Computed values

GLLB-SC predicts that tetragonal perovskite SrZrO₃ (remark: doubtful) has a hole mass (harmonic mean over directions) of 3.021 m_e. HISS gives hexagonal Nb₃AlN₂ in P6₃/mmc, No. 194 a calculated band gap of 0.00 eV. LAK predicts that cubic ordered Mg₀.₂₅Cd₀.₇₅Po in P4̄3m, No. 215 (remark: doubtful: the gap is so narrow that the bands may be inverted) has a hole mass (harmonic mean over directions) of 0.050 m_e. optPBE-vdW predicts that orthorhombic Co₆GaAl₅ in Cmmm, No. 65 (under biaxial strain of +1% in the (001) plane) has a density of states within about 0.4 eV of the Fermi level of 0.526 states/eV per atom. PBEsol predicts that tetragonal Co₃NiCu₂ in P4mm, No. 99 (under biaxial strain of -0.5% in the (001) plane) has a strain normal to the (001) plane of 0.646 %. HISS predicts that trigonal La₂Au₆Al in P3̄m1, No. 164 has a volume of 21.8 Å³ per atom. r2SCAN gives monoclinic BaBiPS₄ in C2/m, No. 12 a density of states within about 0.4 eV of the Fermi level of 0.276 states/eV per atom. PBEsol predicts that orthorhombic ordered In₀.₇₅Ga₀.₂₅P in Amm2, No. 38 (under biaxial strain of +2.25% in the (001) plane) has a calculated smallest direct gap of 0.381 eV. Experimentally, In0.75Ga0.25P (P63mc) has a band gap of 1.6 eV (nanostructure, 10 K, photoluminescence assigned to band-to-band emission). HSE06@PBE predicts that hexagonal K₃Bi in P6₃/mmc, No. 194 (4 GPa) has a calculated band gap of 0.95 eV. LDA predicts that orthorhombic MgTi₂O₄ in Cmcm, No. 63 (under biaxial strain of +1.5% in the (001) plane) has a density of states within about 0.4 eV of the Fermi level of 0.442 states/eV per atom. PBEsol gives tetragonal MgWO₄ in I4₁/a, No. 88 (remark: without LO-TO splitting) a top optical phonon of 880 cm⁻¹. Measurements on MgWO4 (wolframite, P2/c) find a highest zone-centre phonon of 916.8 cm⁻¹ (298 K, highest Raman-active mode, Ag; infrared modes not listed, Raman spectroscopy). PBEsol predicts that orthorhombic LaScAl₂O₆ in Imm2, No. 44 (under biaxial strain of -0.8% in the (001) plane) has a calculated smallest direct gap of 3.664 eV. MS-B86bl predicts that tetragonal SiC in P4̄m2, No. 115 has a volume of 10.6 Å³ per atom. Experiment gives SiC (24-layer polytype, R3m) a volume of 10.37 Å³/atom (diffraction). MACE-MPA-0 (machine-learned potential) gives trigonal LaGdGeN₂O₂ in P3m1, No. 156 a lowest optical phonon at the zone centre (negative if imaginary) of 83.13 cm⁻¹. PET-OMat-S (machine-learned potential) predicts that rhombohedral Mg₂RuFeO₆ in R3, No. 146 (R3 site ordering, fraction of unlike pairs = 54%) has a volume of 10.7 Å³ per atom. PET-OMat-S (machine-learned potential) gives tetragonal Fe₄Ir in I4/m, No. 87 (under biaxial strain of -1.2% in the (100) plane) a volume of 12.2 Å³ per atom. PBEsol+DMFT gives hexagonal MnRuP in P6̄2m, No. 189 (remark: not the ground state) a largest lasting moment of a d shell in the paramagnet of 3.359 μB and a largest instantaneous moment of a d shell of 3.551 μB. MS-B86bl gives rhombohedral Ta₂Co₃Ir in R3̄m, No. 166 (remark: doubtful) an energy of formation of -0.31 eV per atom. MACE-MPA-0 (machine-learned potential) gives Sc2AuIn8 in P4/mmm a shear modulus (Hill average) of 14.42 GPa, a Young's modulus (Hill average) of 40.09 GPa, an elastic constant C11 of 83.92 GPa, an elastic constant C12 of 46.92 GPa, an elastic constant C13 of 52.35 GPa and an elastic constant C33 of 76.19 GPa. vdW-DF3-opt2 predicts that tetragonal ordered InP₀.₅Sb₀.₅ in P4̄m2, No. 115 (3 GPa) has a density of states within about 0.2 eV of the Fermi level of 0.393 states/eV per atom and a mean Fermi velocity of 9.787 10⁵ m/s. r2SCAN gives orthorhombic Ta₅Mo in Cmmm, No. 65 (4 GPa) a density of states within about 0.2 eV of the Fermi level of 1.057 states/eV per atom. HSE06 gives CaPb2O5 in P-1 a mean electron mass of 0.30 electron masses. HSE06 predicts that trigonal Hf₂TaWS₈ in P3m1, No. 156 (remark: doubtful: it includes the strain energy of another functional's geometry) has an energy of formation of -1.21 eV per atom. HSE06 predicts that trigonal Ba₆NiAu in P3̄1c, No. 163 (remark: without LO-TO splitting) has a top optical phonon of 97 cm⁻¹.